Computed values

crystal; symmetry; system; method; remark; result; observed
LaTaAsO; P4/nmm, tetragonal; lattice parameters set to LaTaPO values; PBEsol; -; "⟨d_NN⟩ 2.489 angstrom; mean As-site bond distance (CN = 4) 2.643 angstrom"; -
Mg2Cd4ZnTe7; R3m, rhombohedral; -; r2SCAN; -; "ρ_calc 5.104 g cm⁻³; ⟨d_NN⟩ 2.781 angstrom; lattice constant a 4.572 angstrom; unit-cell edge length c 78.54 angstrom; mean Te-site bond distance (CN = 4) 2.803 angstrom"; -
Sc3AlO; Pm-3m; -; r2SCAN; -; K_0 109 GPa; -
Y2NO; R-3m, rhombohedral; -; MACE-MPA-0 (machine-learned potential); without LO-TO splitting; highest Γ-point phonon frequency 405 cm⁻¹; -
cesium chloride (CsCl); P63/mmc, hexagonal; -; PBEsol; without LO-TO splitting; highest Γ-point phonon frequency 141 cm⁻¹; CsCl (Pm-3m): highest zone-centre phonon 101 cm⁻¹ (film, far-infrared transmission)
Ba3Mg2As4; C2/m, monoclinic; P = 4.5 GPa; PBEsol; -; lowest optical phonon frequency at Γ (imaginary shown as negative) 66.18 cm⁻¹; -
HfW2ZrSi4; Pm, monoclinic; -; PBEsol; -; lowest optical phonon frequency at Γ (imaginary shown as negative) 104.7 cm⁻¹; -
Cd2MnS3; P63mc; on the lattice of Cd2ZnS3; SCAN+rVV10; -; net spin moment 0.83 Bohr magnetons per atom; -
La2LuZr3Ga4; C222, orthorhombic; -; PET-OMAD-S (machine-learned potential); -; "max. Γ phonon freq. (computed cell) 207.6 cm⁻¹; enthalpy of mixing ΔH_mix from the I4/mmm end members LaLu2Ga2 and LaZr2Ga2 33.35 meV/atom"; -
Sr2Ga2Si2PN5; P1, triclinic; -; DSH; -; calculated bandgap energy 3.93 eV; -
ScAsO3; R3m, rhombohedral; lattice parameters set to YAsO3 values; r2SCAN; -; "⟨d_NN⟩ 1.890 angstrom; mean Sc-site bond distance (CN = 6) 2.288 angstrom"; -
zinc selenide (ZnSe); -; uniaxially strained by -3% along [001]; SOGGA; -; atomic volume 22.0 Å³/atom; unstrained ZnSe (F-43m): volume 22.55 Å³/atom (diffraction)
nickel perrhenate (NiRe2O8); P-3m1, trigonal; +3% equibiaxial strain in (0001); r2SCAN+rVV10; without LO-TO splitting; highest Γ-point phonon frequency 1027 cm⁻¹; -
ScAgTe2; P-3m1, trigonal; -; evGW@r2SCAN; -; calculated minimum direct energy gap 2.132 eV; -
HfNi3; Pm-3m, cubic; -; PET-OMat-S (machine-learned potential); -; atomic volume 12.8 Å³/atom; -
Si7C; I-42m, tetragonal; -; LDA; -; calculated bandgap energy 0.26 eV; -
V3Si2; P4/mbm, tetragonal; -; HSE06; -; formation energy from the elements -0.61 eV/atom; -
Hf3PtS7Te; R3m, rhombohedral; -; Hartree-Fock; -; atomic volume 25.4 Å³/atom; -
TiWGe2Si2; C2, monoclinic; -; MACE-MPA-0 (machine-learned potential); without LO-TO splitting; highest Γ-point phonon frequency 356 cm⁻¹; -
W4Nb3; R3m; -; LDA; -; atomic volume 16.1 Å³/atom; -
LaCuSnS3; Ama2, orthorhombic; -; PET-OMat-S (machine-learned potential); -; "arithmetic mean of the Voigt and Reuss shear moduli 11.49 GPa; E_VRH 30.38 GPa; polycrystalline Poisson's ratio ν (Hill average) 0.323; longitudinal wave speed c_L in a polycrystal 3.047 km s⁻¹; S-wave velocity of the polycrystalline material 1.560 km s⁻¹; θ_D from elastic constants 179.2 K"; -
CdHe2TiF6; Fm-3m; -; PBEsol; -; "lowest optical phonon frequency at Γ (imaginary shown as negative) 35.64 cm⁻¹; mean high-frequency relative permittivity 2.416; direction-averaged n(0) 1.554; birefringence (n_e − n_o) 0.000"; -
NbZrW; Imma, orthorhombic; -; PET-MAD-S 1.6 (machine-learned potential); -; formation energy from the elements 0.36 eV/atom; -
In2Sb2TeS3Se2; Pm, monoclinic; -; HSE06+D3(BJ); -; atomic volume 26.0 Å³/atom; -